## thortveitite-type Mn₂P₂O₇ [C2/m], using the r²SCAN-relaxed structure
hybrid DFT (HSE06) results
remark: on the structure from r²SCAN
ion-clamped dielectric constant: 2.91

## Rb3Ta2AsS11 [Cc]
BLYP results
remark: it relaxed far from the starting structure
enthalpy of formation: -0.90 eV/atom

## half-Heusler LuPtBi
vdW-DF3-opt2 results
length of lattice vector a: 6.627 Å
measured: a = 6.578 Å (single crystal, X-ray diffraction)

## orthorhombic Ba₄Ru₃O₁₀ [Cmce]
r2SCANh results
elastic constant C33: 166 GPa
elastic constant C44: 53.5 GPa
elastic constant C66: 47.1 GPa

## olivine LiFePO₄
BLYP results
remark: in its own antiferromagnetic order
magnetic moment per atom: 0.00 μ_B/atom
measured: saturation moment per atom 0.6286 μB (orthorhombic olivine, single crystal, in a saturating field, 5 K, pulsed-field magnetization)

## cyanospinel K₂Hg(CN)₄
BLYP results
length of lattice vector a: 13.191 Å
measured: a = 12.8 Å (spinel)

## tetragonal CsAuCl₃ perovskite [I4/mmm]
PBE+D3 results
volume per atom: 30.2 Å^3/atom
measured: volume 30.49 Å³/atom (diffraction)

## cubic VO
r2SCAN0 results
calculated energy band gap: 4.68 eV

## β-NaBH₄ [P4₂/nmc]
revPBE results
volume per atom: 10.1 Å^3/atom

## monoclinic In₄(P₂S₆)₃ [P2₁/c]
DFT (PBE) results
enthalpy of formation: -0.37 eV/atom

## cubic perovskite BaTiO₃, using the r²SCAN-relaxed structure
diffusion Monte Carlo results
atomization energy per atom: 6.10 eV/atom

## CsCl-type CsI [Pm-3m]
r2SCAN+D3 results
K_0: 13 GPa
measured: bulk modulus 12.9 GPa (CsCl structure, 298 K, from single-crystal elastic constants)

## hcp Cd [P6₃/mmc]
MS2 results
shear modulus (isotropic average): 28.6 GPa
effective isotropic Young modulus Y: 73.8 GPa
effective isotropic Poisson ratio: 0.293
elastic constant C11: 141 GPa
elastic constant C12: 50.4 GPa
elastic constant C13: 40.5 GPa
measured: shear modulus 24.1 GPa, Young's modulus 51 GPa (hcp, polycrystal), Poisson's ratio 0.29 (hexagonal, polycrystal, derived from measured elastic moduli), C11 121 GPa (hexagonal, single crystal, 293 K, ultrasonic), C12 40 GPa (hexagonal, single crystal, 298 K, adiabatic), C13 39.9 GPa (single crystal, 300 K)

## orthorhombic Ba₂SmInSe₅ [Cmc2₁], r2SCAN+rVV10 optimized structure
hybrid DFT (HSE06) results
remark: 4f levels left out
calculated energy band gap: 1.97 eV

## marshite (CuI)
HSE06+D3 results
highest vibrational frequency at Γ including longitudinal-transverse optical splitting: 160 cm^-1
ω_LO(Γ): 160 cm^-1
measured: zone-centre LO phonon 18.6 meV

## hexagonal Ti₅Si₃ [P6₃/mcm]
HSEsol results
spin magnetic moment of Ti: 0.00 μ_B

## orthorhombic CaAl₂Si₂O₇(OH)₂·H₂O [Cmcm]
AM05 results
length of lattice vector a: 5.843 Å
lattice parameter b: 8.858 Å
c-axis length: 13.140 Å
measured: a = 5.854, b = 8.797, c = 13.139 Å (diffraction, on the paper's own axes)

## orthorhombic Ag₂GeS₃ [Cmc2₁]
hybrid DFT (HSE06) results
length of lattice vector a: 11.956 Å
lattice parameter b: 7.069 Å
c-axis length: 6.447 Å
measured: a = 11.79, b = 7.075, c = 6.342 Å (powder XRD refinement, on the paper's own axes)

## cubic Pd₂HfIn [Fm-3m]
AM05 results
volume per atom: 17.1 Å^3/atom

## HoN [Fm-3m], on the r2SCAN structure
HISS results
remark: 4f levels left out
calculated min. direct gap: 1.90 eV
measured: HoN (Fm-3m): smallest direct gap 1.48 eV (film, optical spectroscopy)

## hexagonal GdAgGe [P-62m]
r2SCANh results
spin magnetic moment of Gd: 7.13 μ_B

## rutile MnF2 [P42/mnm]
DFT (r2SCAN) results
atomization energy per atom: 4.54 eV/atom
measured: cohesive energy 4.44 eV per atom (heats of formation)

## Cs2Hg6S7 [P42nm]
vdW-DF2 results
length of lattice vector a: 14.735 Å
c-axis length: 4.368 Å
measured: a = 14.063, c = 4.189 Å (tetragonal, 215 K)

## tetragonal scheelite BiVO₄
optB88-vdW results
enthalpy of formation: -2.19 eV/atom